DFT results

Formula  Symmetry  Case  measured  Theory  Remark  V/N [A^3/atom]
MoIr  P4/mmm  -  MoIr (Pmma): volume = 14.64 Å³/atom (diffraction)  HSE12s  -  14
Si2Ge3C  Imm2  at 10 GPa  -  SevenNet-0 (machine-learned potential)  doubtful: it relaxed to a cell whose proportions differ from the given one's by over 8%  16
Sr2SeS  P4/mmm  -  -  GGA-PBEsol  -  28
Be5Pt  F-43m  -2.4% biaxial strain in the (001) plane  -  AM05  -  8
B3 magnesium selenide  -  +1.2% biaxial strain in the (111) plane  -  PET-OMAD-S (machine-learned potential)  -  26
Hf5Mo  Cmmm  -  -  GGA-PBEsol  -  20
ZrTiZnGa  I-4m2  -  -  rev-vdW-DF2  -  17
silicon carbide  P3m1  -1.5% biaxial strain in the (11-20) plane  unstrained SiC (R3m): volume = 10.35 Å³/atom (diffraction)  HSE06 hybrid DFT  -  10
ordered CsVTe0.5S0.5Se2  P1  -  -  HSE06 hybrid DFT  -  33
Au3Cu2  C2/m  -  -  OFR2  -  15
Ti2Ir2BiSb  P-4m2  -  -  B3PW91  -  20
La4Pd2Zn2BC  I4/mmm  -1.2% uniaxial strain along [100]  -  PET-MAD-S 1.6 (machine-learned potential)  -  23
ordered Cs0.5Rb0.5I  P4/mmm  -  -  r2SCAN meta-GGA  -  46
SrPt3Ga2  P6/mmm  -  -  HSE06 hybrid DFT  -  18
MgTiN2  R-3m  -  -  revTPSS  -  10
ordered ScP0.8As0.2  Immm  -  -  MS0  -  19
Nb  Fddd  -0.75% biaxial strain in the (010) plane  unstrained Nb (Im-3m): volume = 17.98 Å³/atom (diffraction)  HSE06 hybrid DFT  -  18
LiSb3O4Br2  Amm2  -  -  r2SCAN meta-GGA  -  18
BaLi4As2  R-3m  -  -  GGA-PBEsol  -  20
LaY2NC2  P-3m1  -1% biaxial strain in the (0001) plane  -  AM05  -  16
Mg2Pb3S3Se2  R-3m  -  -  SOGGA  -  23
CdSnF6  P312  -  CdSnF6 (R-3): volume = 15.06 Å³/atom (diffraction)  PET-MAD-S 1.6 (machine-learned potential)  -  15
ordered CuIn0.5Al0.5S2  I-42m  -  -  PET-OMAD-S (machine-learned potential)  -  19
ordered Cd0.2Zn0.8S0.2Se0.8  I-4m2  -  -  r2SCAN meta-GGA  -  23
AgAlSiSe4  I-4  -  -  PET-OMat-S (machine-learned potential)  -  25
ordered In0.25Ga0.75P0.75As0.25  R3m  -1% biaxial strain in the (0001) plane  -  GGA-PBEsol  -  22
CaAu2SiSTe3  Cm  -  -  PET-OMat-S (machine-learned potential)  -  29
Ti3Cu4Sn2  P-62m  -  -  GGA-PBEsol  -  16
HfZr2Cu  P4/mmm  +1.6% biaxial strain in the (001) plane  -  PET-OMat-S (machine-learned potential)  -  20
AuInAt4  I-4  -  -  r2SCAN meta-GGA  -  45
Ba4MgIn  P4/mmm  -  -  GGA-PBEsol  -  45
wolframite-type scandium tantalate  -  +2% uniaxial strain along [100]  -  GGA-PBEsol  -  12